First-principles data

Formula & Symmetry & System & Theory & Remark & Result & experiment \\
\hline
tetragonal HfZrIr$_2$Sb$_2$ & P$\bar{4}$m2 & - & DFT (r2SCAN) & - & formation energy -1.08 eV per atom & - \\
rhombohedral La$_6$MoO$_{12}$ & R$\bar{3}$ & - & AMSET without the carriers' screening of phonons (r²SCAN's bands fitted to HSE06's, with spin-orbit coupling) & - & share of polar phonons in the pure crystal's scattering of electrons at 900 K 57 %; ratio of the best axis's peak power factor with electrons at 900 K by AMSET to the worst axis's at that doping 1.3; peak power factor with electrons at 900 K by AMSET along the best axis 0.3 μW/(cm K²); conductivity with 10¹⁹ electrons per cm³ at 900 K by AMSET 0.00 S/cm; mobility with 10¹⁹ electrons per cm³ at 900 K by AMSET 0.0 cm²/(V s) & - \\
tetragonal AuAlSnTe$_4$ & I$\bar{4}$ & temperature: 600, bands: hse06, carriers: holes, doping: 19 & perturbation theory (r²SCAN) & - & electronic permittivity, as AMSET was given it 11.4 & - \\
triclinic Y$_3$Zr$_9$Pt$_9$Au$_3$Sb$_{16}$ & P1 & - & DFT (r2SCAN) & - & density 10.24 g/cm³; energy above competing phases 74 meV/atom; cohesive energy 5.03 eV/atom & - \\
tetragonal zinc silicon arsenide & P$\bar{4}$2c & temperature: 300 & Boltzmann equation in r²SCAN+rVV10 & - & mean lattice thermal conductivity in r2SCAN with dispersion forces at 300 K 21.5 W/(m K); lattice thermal conductivity in its worst direction at 300 K by the Boltzmann equation in r2SCAN 21.17 W/(m K); ratio of the best direction's lattice thermal conductivity to the worst's at 300 K by the Boltzmann equation in r2SCAN 1.02; mean width of the phonons, as a share of their frequency, at 300 K by the Boltzmann equation in r2SCAN 0.47 % & ZnSiAs2 (I-42d): thermal conductivity = 14 W/(m K) (300 K) \\
trigonal ordered PtSe$_{1.5}$S$_{0.5}$ & P$\bar{3}$m1 & - & r²SCAN+rVV10 & - & density 8.84 g/cm³; energy above competing phases 10 meV/atom; cohesive energy 4.34 eV/atom & - \\
CdI2-type MgI2 & P-3m1 & - & hybrid DFT (HSE06) & - & calculated least direct gap 4.74 eV & - \\
cubic indium nitride & Pa$\bar{3}$ & - & DFT (r2SCAN) & - & formation energy 0.14 eV per atom & InN (P63mc): formation enthalpy = -4.8 kcal/mol, or -0.104 eV/atom (298 K) \\
Cs2TeSe2 & Cmc21 & - & DD-r²SCANH with spin-orbit coupling & - & excess of the least direct gap over the band gap by DD-r2SCANH 0.04 eV & - \\
Mg7Sn2Sb2 & R-3m & - & r²SCAN+rVV10 & - & formation energy -0.36 eV per atom & - \\
cubic Y$_3$Au$_3$Bi$_4$ & I$\bar{4}$3d & carriers: holes & full matrix elements in PBEsol, on HSE06's bands & - & hole mobility from full matrix elements 23 cm²/(V s) & - \\
orthorhombic K$_2$Cu$_3$Se$_3$ & Cmcm & - & r²SCAN+rVV10 & - & formation energy -0.61 eV per atom & - \\
monoclinic Cu$_2$HgO$_2$ & C2/m & - & r²SCAN+U & - & volume 14.7 Å³ per atom & - \\
cubic Ag$_3$TaTe$_4$ & P$\bar{4}$3m & temperature: 900, bands: hse06, carriers: electrons, doping: 19 & AMSET without the carriers' screening of phonons (r²SCAN's bands fitted to HSE06's, with spin-orbit coupling) & - & mobility of electrons at 900 K by AMSET 6 cm²/(V s); mobility of electrons at 900 K by AMSET along the second-best axis 6 cm²/(V s); share of polar phonons in the pure crystal's scattering of electrons at 900 K 73 %; rate at which polar phonons scatter electrons in the pure crystal at 900 K 105.0 per ps; mobility with 10¹⁹ electrons per cm³ at 900 K by AMSET 5 cm²/(V s); conductivity with 10¹⁹ electrons per cm³ at 900 K by AMSET 8 S/cm & - \\
orthorhombic LaMg$_2$NbN$_4$ & Pnma & - & a fit to the RPA's screening (on r²SCAN's bands) & - & inverse range of the screening 1.33 Å⁻¹ & - \\
ZnSi2As2 & I41/amd & - & TASK & - & calculated excess of the least direct gap over the band gap in TASK 0.00 eV & - \\
monoclinic AgAl$_2$Si$_2$As$_5$ & C2 & - & DFT (r2SCAN) & - & volume 22.4 Å³ per atom & - \\
orthorhombic La$_3$Ti$_2$Ge$_4$N$_{11}$ & Pba2 & - & DFT (r2SCAN) & - & volume 14.6 Å³ per atom & - \\
monoclinic Ag$_4$CdP$_{12}$ & P2$_1$/c & - & DFT (r2SCAN) & - & net magnetic moment 0.00 μB per atom & - \\
trigonal Cu$_5$Sc$_3$Se$_7$ & P3 & temperature: 300, bands: hse06, carriers: electrons, doping: 19 & strained cells' levels (r²SCAN, without spin-orbit coupling) & - & electrons' deformation potential 1.0 eV & - \\
tetragonal ZrTiRu$_4$Sn$_2$ & P4/mmm & - & r²SCAN+rVV10 & - & net magnetic moment 0.00 μB per atom & - \\
Li10Au3Ge3Te2 & R3m & - & DFT (r2SCAN) & the magnetic order is undecided & net magnetic moment 0.00 μB per atom & - \\
orthorhombic Mg$_6$NbO$_8$ & Pmma & - & DFT (r2SCAN) & - & shear modulus 99 GPa; Young's modulus 246 GPa & - \\
hexagonal LaZnGa$_2$AlP$_4$O & P6$_3$mc & - & DFT (PBEsol) & - & shear modulus 52 GPa; Young's modulus 130 GPa & - \\
tetragonal LiLuMg$_{18}$Se$_{16}$S$_4$ & P4/m & - & an independent-particle absorption spectrum (r²SCAN, shifted to G0W0's gap) & - & calculated height of the onset of absorption above the band gap 1.12 eV; birefringence at 589 nm 0.007; refractive index at 589 nm 2.35 & - \\
rhombohedral Ca$_2$Pr$_3$As$_4$Br & R$\bar{3}$m & - & r²SCAN+rVV10 & - & shear modulus 35 GPa; Young's modulus 87 GPa & - \\
tetragonal silicon phosphide & P4$_2$/m & - & DFT (r2SCAN) & - & net magnetic moment 0.00 μB per atom & - \\
ScInGa2S6 & P31 & - & DFT (r2SCAN) & - & mean linear thermal expansion at 300 K in the full quasi-harmonic approximation by r2SCAN 9.4 10⁻⁶/K; share of the positive part of the expansion at 300 K that modes with a negative Grüneisen parameter cancel, by r2SCAN 2 % & - \\
hexagonal Cu$_3$Ta$_7$O$_{19}$ & P6$_3$ & - & r²SCAN+U & - & calculated band gap 1.93 eV & - \\
orthorhombic Ca$_2$TaNbO$_4$F$_2$ & Ima2 & - & DFT (r2SCAN) & - & net magnetic moment 0.00 μB per atom & - \\
tetragonal InPb$_2$Bi & I4/mmm & - & DFT (r2SCAN) & - & net magnetic moment 0.00 μB per atom & - \\
orthorhombic Nd$_{14}$Cu$_2$P$_6$S$_7$ & Pmmm & - & DFT (r2SCAN) & - & volume 23.8 Å³ per atom & - \\